DFT results

With r2SCAN meta-GGA, we obtain for a Ga atom (bonded to 5 O; to 6 O without the defect; 3.82 Å from the defect) at an O vacancy (charge +2; the missing O was bonded to 1 In and 2 Ga; nearest metals In at 1.9 Å, Ga at 2.0 Å, Ga at 2.1 Å, In at 3.3 Å and In at 3.4 Å) in amorphous In-Ga mixed oxide with a molar In-to-Ga ratio of 1:2 (remark: not checked against measurements; a learned potential made the glass; includes a lasting rearrangement of the glass; without the cell's charged background, about 0.2 eV higher per unit of positive charge; with the core hole its sign may differ) an initial-state Ga 1s core-level binding energy shift relative to the Ga average in the defect-free film of 0.58 eV and a Ga 1s binding energy shift without final-state effects, relative to the same atom in the absence of the defect of 0.52 eV. Calculations on an unsupported (110) nanosheet comprising 8 cationic layers of orthorhombic Pca21-HfO2 (polar axis [001], HCl-covered surfaces (1 HCl/36 Å² each)) with r²SCAN+rVV10 (remark: not checked against measurements) yield a relative polar displacement (film center/bulk, along P_bulk) of 93 %, a mid-film cation–anion polar displacement (in-plane magnitude) of 0.266 angstrom and a magnitude of the cation off-centring relative to the anions, perpendicular to the surface, at the centre of the film of 0.000 angstrom. Calculations on Li7Sn2 (space group Cmmm) (with b the longest axis and c the shortest) with r2SCAN meta-GGA yield a unit-cell edge length a of 9.773 angstrom, a lattice constant b of 13.836 angstrom and a cell parameter along the c axis of 4.720 angstrom. When it is measured, a = 9.8, b = 13.8, c = 4.75 Å (diffraction, on the paper's own axes). Calculations on the Cl interstitial (Cl_i) in Mo3Si (trimolybdenum silicide) (space group Pm-3n) with r2SCAN meta-GGA (remark: a host atom left its site as it relaxed) yield a relaxation volume in a 216-site supercell of 21.9 Å³, a distance from the point-defect atom to the closest silicon atom of 2.02 angstrom and a QTAIM charge of the Cl defect atom of -1.16 e. With RPBE//rev-vdW-DF2, we obtain for the reaction Ru(cod)(CO)3* → Ru(CO)3* + cod* on Ru(0001) (cod: 1,5-cyclooctadiene) (remark: this method puts whole depositions too far uphill; a ligand is bound by another atom than usual) a surface reaction energy ΔE, each adsorbate in its own cell of 0.02 eV. With RPA@PBEsol//r²SCAN+rVV10, we obtain for Hf(NMe2)4 adsorbed on bare TiN(100) (adsorbed as the whole molecule, 0.86 per square nanometre) (remark: not checked against measurements) an adsorption energy (negative if bound) of -2.56 eV. With rev-vdW-DF2 on r²SCAN+rVV10 geometries, we obtain for the reaction P=O + NH3 → P(NH2)-OH of one molecule with one P=O bond in phosphosilicate glass with one P to eight Si (modelled as Si32P4O74) (at one 1.45 Å bond picked for a low transition state, with the attacked P bonded to 4 O, and the double bond's O to 1 P) (remark: barely checked against measurements; the glass is a bond-switching model; other bonds change too; probably about 0.2 eV too low, to judge by coupled cluster on molecules; includes the molecule's move from another atom, where it may react more easily) a barrier height from the molecule's lowest-energy configuration adjacent to the bond of 1.51 eV. With PBEsol on rescaled r²SCAN geometries, we obtain for H trapped at a vacancy of Zr in ZrN (space group Fm-3m) (remark: not checked against measurements) a log10 of the vacancy concentration per host atom required to trap 50% of the H at 100 °C of -12.7, a log10 of the vacancy concentration per host atom required to trap 50% of the H at 400 °C of -7.5 and a log10 of the vacancy concentration per host atom required to trap 50% of the H at 800 °C of -5.1. With DD-r²SCAN, we obtain for Se on N's site in β-Si3N4 (space group P63/m) (on the N site with 3 Si neighbours at a mean 1.74 Å, net spin 1 μB at charge -2 and 0 μB at charge -3) (remark: it has rearranged away from the named sites; one charge is never the lowest (negative U)) a transition level ε(2-/3-) measured from the VBM of 5.15 eV and a transition level ε(2-/3-) measured down from the CBM of 1.80 eV. With DD-PBE0 on r²SCAN geometries, we obtain for interstitial Co in amorphous HfO2 (charge 0 e, most stable site in each amorphous cell, cell-averaged) (remark: not checked against measurements; a learned potential made the glass; the glass settled further in some cells) an incorporation energy relative to an isolated Co atom of -1.48 eV. Calculations on gaseous InMe(acac) (name: (acetylacetonato)(methyl)indium) with binary-encounter-Bethe (BEB) theory on Hartree-Fock orbitals with an ωB97M-V threshold (remark: not checked against measurements) yield a maximum total ionisation cross section by electron impact of 20.6 Å² and an electron energy at the peak of the ionisation cross section of 80 eV. Calculations on thermally activated (plasma-free) ALD of CoSi on CoSi(100) exposing both Co and Si, half-cycles in the order Co(CH2CHCH2)(CO)3, SiH2Cl2 (doses: 10 Pa for 2 s then 100 Pa for 10 s, with 5 s purges) with a mean-field microkinetic model on optB88-vdW//rev-vdW-DF2 (worse than guessing on published processes) (remark: this model missed its lab check; growth from the precursor alone may be false; the model has no sink for the precursor's carbon, so any that stays limits growth; some by-products' volatility is assumed; unlimited, CVD-like growth from an endless supply of gas, off the film's composition, with solid C favoured; the amount may depend on the film's assumed reach) yield a net Co GPC at 300 °C of 31 atoms/nm² and a net Si GPC at 300 °C of 62 atoms/nm². With r²SCAN+rVV10, we obtain for the band of the rock of CH3 bonded to Si (mixed with the antisymmetric Si-C stretch of CH3 bonded to Si; the 2nd highest in wavenumber of 3 such; 6 modes per cell) on amorphous SiO2 with 2.1 OSiMe3/nm² and 2.1 OH/nm² (cell area 1.5 nm²) (remark: such values missed their lab check in r2SCAN+rVV10; one small patch, and a learned potential made the glass) an intensity-weighted band center in the harmonic approximation of 767 cm^-1 and a harmonic vibrational frequency upon H-to-D isotopic substitution of 624 cm^-1. With r²SCAN+rVV10//rev-vdW-DF2, we obtain for Mo–ligand bond scission in Mo(CH3C(O)CC(CH3)O)(acac)* yielding Mo(acac)* + CH3C(O)CC(CH3)O* on Mo(110) (acac: acetylacetonate) (remark: the same calculation in rev-vdW-DF2 missed its lab check; the barrier may be too low, as DFT didn't follow the whole path; the barrier may be far too high, as the path may not begin at the reactant's lowest pose; DFT didn't follow the whole path) an activation energy from the adsorbed reactant of 1.79 eV. Calculations on the vacancy-Si pair (V_Al–Si_Al) in α-alumina (space group R-3c) (charge -2, C3 symmetry, atom: the defect's Si, with 6 O as neighbours) with HSE06 at r²SCAN's lattice yield a highest single-atom vibrational wavenumber with all other atoms frozen of 533 cm^-1. Calculations on the reaction CH3NH2* → CH2NH2* + H* on Si-terminated PtSi(011) (axes b < a < c) with harmonic transition-state theory on rev-vdW-DF2 (remark: this method missed its lab check on barriers; the barrier may be too low, as DFT didn't follow the whole path; a much lower path may exist) yield a log10 of the forward rate coefficient in s⁻¹ at 200 °C of -1.4, a log10 of the forward rate coefficient in s⁻¹ at 300 °C of 1.2, a log10 of the forward rate coefficient in s⁻¹ at 400 °C of 3.0, a log10(k_rev/s⁻¹) at 300 °C, per site at unit coverages of 1.2 and a common logarithm of the reaction probability per molecule striking the surface from the gas at 300 °C of -3.1. Calculations on the reaction O-H* + MoO2Cl2 → O-MoO2Cl* + HCl at a full inhibitor layer of aniline (bound by aniline + OH* → C6H6N* + H2O; 2.7 per nm²) on amorphous MoO3, OH coverage 4.1 nm⁻² (native MoOx model) (1.46 nm² surface unit cell, gas-phase pressure of 10 Pa) with transition-state theory on optB88-vdW//r²SCAN+rVV10 (remark: not checked against measurements; from a constrained structure, not a true saddle; one patch of a glass that a learned potential made; with estimated vibrations) yield a log10 of the net rate per site in s⁻¹ at 250 °C, ignoring competing reactions of -1.1, a log10 of the net rate per site in s⁻¹ at 400 °C, ignoring competing reactions of -1.1 and a log10 of the net rate per site in s⁻¹ at 550 °C, ignoring competing reactions of -1.0. With ωB97X-D3(BJ), we obtain for gaseous WCl2Br⁻ (quintet, anion of: bromodichlorotungsten) a shortest central atom–ligand distance d(W–Cl) of 2.357 angstrom, a max. central atom-ligand distance d(W-Cl) of 2.372 angstrom, a r(W-Br) of 2.520 angstrom, a min ∠Br-W-Cl of 93 degrees, a largest angle subtended at W by Br and Cl of 136 degrees and a ∠Cl–W–Cl of 132 degrees. With LAK ΔSCF on r²SCAN geometries, we obtain for an O atom (neighbours Ga at 1.86 Å (which has 4 O), Ga at 1.92 Å (4 O), In at 2.10 Å (5 O); 2.63 Å from the defect) at an O vacancy holding one H (charge +1; as H on metal; the missing O was bonded to 1 In, 2 Ga and 1 Zn; nearest metals Ga at 1.9 Å, Ga at 2.2 Å, In at 2.3 Å, Zn at 2.5 Å and Ga at 3.0 Å) in amorphous InGaZnO4 of low density (4.75 g/cm³) (remark: not checked against measurements; a learned potential made the glass; without the cell's charged background, about 0.2 eV higher per unit of positive charge) a ΔBE(O 1s) relative to the O mean in the defect-free film of 0.55 eV. With HSE06 (relaxed in HSE06), we obtain for oxygen interstitial (O_i) in a-In-Ga-Zn-O with In:Ga:Zn = 10:1:1 (peroxo site, q = 0 geometry: d(O–Zn) = 2.00 Å, d(O–In) = 2.14 Å, d(O′–In) = 2.17 and 2.41 Å) (remark: a learned potential made the glass; not checked against measurements, and a related check on crystals missed; the RPA puts such levels lower in energy; one site in one model) a transition level ε(0/2-) measured down from the CBM of 0.63 eV. With B2GP-PLYP-D3(BJ)//ωB97X-D3(BJ), we obtain for the gas-phase dissociative ionization e⁻ + SiH2MeCl → SiH2Me + Cl⁺ + 2 e⁻ (remark: not checked against measurements) a reaction threshold energy from thermochemistry at 0 K of 17.63 eV. Calculations on a Zn atom (bonded to 3 O and 1 H; to 4 O without the defect; 1.73 Å from the defect) at an O vacancy holding one H (charge -1; as H on metal; the missing O was bonded to 1 In and 3 Zn; nearest metals Zn at 1.8 Å, Zn at 2.2 Å, In at 2.3 Å, Zn at 2.5 Å and Zn at 3.1 Å) in amorphous In-Zn oxide (In:Zn = 1:5) with HSE06 on r²SCAN geometries (remark: such values missed their lab check; a learned potential made the glass; it may ionize in a larger cell; metals trap two of the electrons, and in HSE06 such forms are almost never as stable as charge +1) yield a ⁶⁷Zn quadrupolar coupling constant C_Q of -21.5 MHz. Calculations on the gas-phase ion-pair formation e⁻ + Mo(NtBu)(OH)2 → Mo(OH)2⁻ + NtBu⁺ (rearranged) + e⁻ with B2GP-PLYP-D3(BJ)//ωB97X-D3(BJ) (remark: not checked against measurements; a ground state's spin is unsure; spin-contaminated) yield a reaction threshold energy from thermochemistry at 0 K of 10.53 eV. With rev-vdW-DF2, we obtain for In vacancy (V_In) in an unsupported InSe monolayer (remark: not checked against measurements) an E_form of the neutral state, In-rich limit (μ_In = bulk In) of 2.44 eV, an E_form of the neutral defect, In-rich of 2.44 eV and an E_form of the neutral defect, Se-rich of 1.55 eV.